Calculated properties

Cd2Be4Se3Te3 (space group P3m1), +1.6% biaxial strain in the (0001) plane by HSE06 => calculated Eg (direct) 1.410 eV, strain energy per atom 3.805 meV atom⁻¹, mean in-plane stress σ∥ (positive = tensile) 1.659 GPa
B8 barium oxide, under an applied pressure of 4 GPa by GLLB-SC (remark: doubtful) => hole effective mass (harmonic mean over directions) 1.031 m₀
MoGaOF2 (space group P4/mmm) by MS0 (remark: doubtful: it includes the strain energy of another functional's geometry) => heat of formation -1.43 eV atom⁻¹
Mn3As (space group P6322, No. 182) by r2SCAN (remark: not the ground state) => density of states N(E) averaged over approximately EF ± 0.2 eV 0.741 states/eV per atom, spin polarisation near the Fermi level -55.90 %, largest local spin magnetic moment μ_spin 3.880 μB
Sc2TeSe (space group P4/mmm, No. 123) by PBEsol => lowest zone-centre optic mode frequency (negative when imaginary) -56.67 cm^-1
BaPbTa2Se6 (space group P4/mmm) by PBEsol => heat of formation -0.75 eV atom⁻¹
Ga2Y3N5 (space group C2/m) by HSE06 => calculated density 6.072 g/cm³, mean nearest-neighbor separation 2.093 Å, a-axis lattice constant 10.17 Å, unit-cell edge length b 4.778 Å, c 6.891 Å, lattice angle β of the conventional cell 129.0 °
MoIrRh3Ni3 (space group P-4m2, No. 115) by r2SCAN => incompressibility 273 GPa
P2S2Se (space group Immm) by r2SCAN => V/N 18.6 A^3/atom
Pt3ZrTeSe7 (space group P3m1, No. 156), under an applied pressure of 0.5 GPa by r²SCAN+D3(BJ) => ΔV/V -1.760 %
Zr2V2B3 (space group C2/m), on the lattice of Zr2V2C3 by PBEsol => density of states N(E) averaged over approximately EF ± 0.2 eV 0.813 states/eV per atom
Ca2ScAsO6 (space group Fm-3m, No. 225) by PBEsol => calculated Eg (direct) 3.813 eV
Pb2FeTaO6 (space group Pmm2) by MACE-MPA-0 (machine-learned potential) (remark: not the ground state) => lowest zone-centre optic mode frequency (negative when imaginary) -32.54 cm^-1
antiperovskite Sr3GeO (space group Pnma, No. 62), uniaxial strain ε = -1.2% along [010] by GW (G0W0@r²SCAN) (remark: doubtful: the k-mesh, or the interpolation on it, may be too coarse) => calculated band-gap energy 0.95 eV
Li2AgAsI6 (space group R-3), at 6 GPa by HSE06 => V/N 26.6 A^3/atom
zinc sulfide (ZnS) (space group P63/mmc, No. 194) by HSE06 => calculated band-gap energy 2.42 eV [experimental value: ZnS (β, zincblende, F-43m): band gap 3.84 eV]
C6H4ClNO (space group P21, No. 4), under biaxial strain of -2% in the (100) plane by r²SCAN+D3(BJ) => calculated band-gap energy 0.81 eV
EuAu (space group Cmcm), +0.8% biaxial strain in the (001) plane by r2SCAN => V/N 27.2 A^3/atom
C3H6N8 (space group P-1, No. 2), under an applied pressure of 1 GPa by DSH => calculated Eg (direct) 6.954 eV
Ti6Sn2As (space group P-62m, No. 189) by r2SCAN => calculated band-gap energy 0.00 eV
Rh2Co (space group C2/m, No. 12) by vdW-DF2 => total magnetic moment per atom 0.70 μB per atom
Sb2Ga2PAs3 (space group F-43m) by PBEsol => calculated band-gap energy 0.00 eV
C6Cl2N2S4 (space group P21/c, No. 14) by HSE06+D3(BJ) => calculated Eg (direct) 1.442 eV
2H-WTe2 (space group P63/mmc), -0.75% uniaxial strain along [11-20] by HLE17 => reflectance R at λ = 589 nm 44.27 %, refractive index n (λ = 589 nm) 4.313, extinction coefficient k at 589 nm 1.653, refractive index n (λ = 193 nm) 1.475, extinction coefficient k at 193 nm 1.737
In3GaN4 (space group R-3m), at 7.5 GPa by HSE06 => V/N 11.3 A^3/atom
SrO2 (space group C2/c) by r2SCAN (remark: doubtful: the differences between the cells may be largely numerical noise or rounding) => hole effective mass (harmonic mean over directions) 1.829 m₀
inverse perovskite Ca3SnO by SevenNet-l3i5 (machine-learned potential) => V/N 22.8 A^3/atom [experimental value: volume 22.59 Å³/atom (diffraction)]
Li2MnSiSe4 (space group I-42m), +1.5% biaxial strain in the (001) plane by HSE06 => a-axis lattice constant 5.746 Å, c 11.41 Å, calculated density 3.638 g/cm³, mean nearest-neighbor separation 2.386 Å, minimum distance from Mn to its nearest neighbors 2.612 Å, maximum first-shell bond length around manganese 2.612 Å
Ba5Bi2OSe (space group P4/mmm, No. 123), using the Ba5Bi2OTe cell parameters by TASK => me* 0.32 m₀
MnPd6Au2 (space group C2/m, No. 12) by MACE-MPA-0 (machine-learned potential) => incompressibility 141 GPa
Co2PtPd (space group P4/mmm, No. 123), uniaxial strain ε = -0.5% along [001] by SevenNet-l3i5 (machine-learned potential) => V/N 13.5 A^3/atom
Y3ScGeBiTe2 (space group Pm, No. 6) by HSE03 => calculated band-gap energy 0.00 eV